In the lab, NiGe (Pnma) shows a volume of 13.40 Å³/atom (diffraction). According to r²SCAN, orthorhombic NiGe (#62) has an atomic volume of 13.3 Å³ per atom.
According to HSE, OsSiS (#31) has a calculated Eg (direct) of 1.76 eV.
At the r2SCAN+U level, CrVO2ClF (#87) shows a maximum on-site magnetic moment of 2.43 μ_B, a magnetisation μ0M of 0.00 T and a magnetic energy difference ΔE = E_other − EFM (lowest-energy other order) of -1 meV per magnetic atom.
According to AMSET without the carriers' screening of phonons (r2SCAN's bands fitted to HSE06's, with spin-orbit coupling), Te5S (#5) (temperature: 300, bands: hse06, carriers: holes, doping: 19) has a polar optical phonon (POP) fraction of intrinsic hole scattering at 300 K of 66 %, an intrinsic hole–polar-phonon scattering rate at 300 K of 21.5 per ps and a thermoelectric power from AMSET for 10¹⁹ holes/cm³ at 300 K of 252 μV K⁻¹.
According to r²SCAN, the (211) facet of cerium nitride (Ce3N4) (#220) has a specific surface energy of 1.16 J m⁻².
According to anisotropic Eliashberg theory in r2SCAN, nickel gallium silicide (NiGaSi) (#216) has a superconducting transition temperature from anisotropic Eliashberg theory with the r2SCAN functional of 0.7 K.
Experiment gives GeO2 (P42/mnm) a thermal conductivity of 52.9 W/(m K) (film, 1100 nm, along c, 300 K, time-domain thermoreflectance). At the Boltzmann equation in r2SCAN level, rutile GeO2 (temperature: 300) shows a mean κ_lat at T = 300 K obtained by solving the phonon Boltzmann equation with r2SCAN force constants of 46.75 W/m-K, a minimum over directions of the lattice thermal conductivity κl at 300 K from r2SCAN Boltzmann transport of 39.01 W/m-K, a ratio of κL in the most conductive direction to that in the least conductive at 300 K (Boltzmann transport, r²SCAN) of 1.60, a mean phonon Γ/ω at 300 K (r2SCAN BTE) of 0.90 % and a proportion of κL due to wave-like phonon tunnelling at 300 K (Boltzmann equation, r2SCAN) of 1.00 %.
At the HSE level, hafnium vanadium fluoride (HfVF6) (#225) shows a calculated Eg (direct) of 4.09 eV.